Computed values

When Sn<sub>5</sub>C<sub>4</sub>Ge (space group R3m, no. 160) is calculated with PET-MAD-S 1.6 (machine-learned potential) (remark: doubtful: it relaxed to a cell whose proportions differ from the given one's by over 8%; without LO-TO splitting), the highest zone-center phonon frequency is 627 cm⁻¹.
We ran LDA on a freestanding sheet of Pt<sub>2</sub>SeTe (remark: without LO-TO splitting) and found that its highest zone-center phonon frequency is 202 cm⁻¹.
We ran PET-MAD-S 1.6 (machine-learned potential) on Hf<sub>2</sub>Zr<sub>3</sub>TiN<sub>6</sub> (space group Cm, no. 8) (remark: without LO-TO splitting) and found that its highest zone-center phonon frequency is 541 cm⁻¹.
When Ba<sub>3</sub>MgP<sub>2</sub>O (space group P4/mmm, no. 123) is calculated with PBE (remark: without LO-TO splitting), the highest zone-center phonon frequency is 472 cm⁻¹.
We ran GFN1-xTB (tight binding) on Ga3PAs2 (space group P3m1) (remark: without LO-TO splitting) and found that its highest zone-center phonon frequency is 312 cm⁻¹.
We ran PBE on GeSi3 (space group P2/m) (remark: without LO-TO splitting) and found that its highest zone-center phonon frequency is 487 cm⁻¹. When Si0.75Ge0.25 (diamond-type random alloy, Fd-3m) is measured, the highest zone-centre phonon is 502 cm⁻¹ (film, 300 K, Raman scattering).
When Pt<sub>6</sub>Ge<sub>2</sub>Si (space group P-6, no. 174) is calculated with MACE-MPA-0 (machine-learned potential) (remark: without LO-TO splitting), the highest zone-center phonon frequency is 328 cm⁻¹.
We ran PBE+D3(BJ) on LaB<sub>2</sub> (space group I4/mmm, no. 139) (remark: without LO-TO splitting) and found that its highest zone-center phonon frequency is 1091 cm⁻¹.
When rock-salt titanium carbide (space group Fm-3m, no. 225) is calculated with optB88-vdW (remark: without LO-TO splitting), the highest zone-center phonon frequency is 508 cm⁻¹.
We ran PET-OMAD-S (machine-learned potential) on InGa2AlSb4 (space group Pmm2) (remark: without LO-TO splitting) and found that its highest zone-center phonon frequency is 317 cm⁻¹.
We ran MACE-MPA-0 (machine-learned potential) on K<sub>2</sub>TaSbO<sub>6</sub> (space group P4/mmm, no. 123) (remark: without LO-TO splitting) and found that its highest zone-center phonon frequency is 771 cm⁻¹.
We ran PET-OMAD-S (machine-learned potential) on Ti<sub>4</sub>VC<sub>5</sub> (space group R-3m, no. 166) (remark: without LO-TO splitting) and found that its highest zone-center phonon frequency is 706 cm⁻¹.
We ran PBEsol on LiAu2N (space group P4/mmm) (remark: without LO-TO splitting) and found that its highest zone-center phonon frequency is 630 cm⁻¹.
When lanthanum copper oxyselenide (space group P4/nmm, no. 129) (-2% biaxial strain parallel to (001)) is calculated with PBE (remark: without LO-TO splitting), the highest zone-center phonon frequency is 445 cm⁻¹.
We ran LDA on Cd6S2Se3Te (space group P3m1) (remark: without LO-TO splitting) and found that its highest zone-center phonon frequency is 289 cm⁻¹.
When rubidium cadmium bromide (space group P6<sub>3</sub>mc, no. 186) is calculated with SevenNet-0 (machine-learned potential) (remark: without LO-TO splitting), the highest zone-center phonon frequency is 168 cm⁻¹.
We ran SevenNet-0+D3(BJ) (machine-learned potential) on TaAs (space group I41md) (-2.25% biaxial strain in the (001) plane) (remark: without LO-TO splitting) and found that its highest zone-center phonon frequency is 241 cm⁻¹. Experimentally, TaAs (I41md) has a highest zone-centre phonon of 261 cm⁻¹ (at room temperature, by polarised Raman scattering, on a single crystal).
We ran r2SCAN on TiTaAl<sub>6</sub> (space group P4/mmm, no. 123) (remark: without LO-TO splitting) and found that its highest zone-center phonon frequency is 364 cm⁻¹.
When Ga<sub>2</sub>AlP<sub>3</sub> (space group Imm2, no. 44) is calculated with PBE (remark: without LO-TO splitting), the highest zone-center phonon frequency is 424 cm⁻¹.
When Mg<sub>2</sub>STe (space group P3m1, no. 156) is calculated with PET-OMat-S (machine-learned potential) (remark: without LO-TO splitting), the highest zone-center phonon frequency is 333 cm⁻¹.
When Au2In2SeS3 (space group C2) is calculated with PET-MAD-S 1.6 (machine-learned potential) (remark: without LO-TO splitting), the highest zone-center phonon frequency is 335 cm⁻¹.
When PbCaHf<sub>2</sub>O<sub>6</sub> (space group P4/mmm, no. 123) is calculated with MACE-MPA-0 (machine-learned potential) (remark: without LO-TO splitting), the highest zone-center phonon frequency is 803 cm⁻¹.
We ran r2SCAN on In<sub>3</sub>Al<sub>2</sub>P<sub>4</sub>Sb (space group Cm, no. 8) (remark: without LO-TO splitting) and found that its highest zone-center phonon frequency is 425 cm⁻¹.
We ran PBE on CaTiO3 (space group P4mm) (remark: without LO-TO splitting) and found that its highest zone-center phonon frequency is 716 cm⁻¹.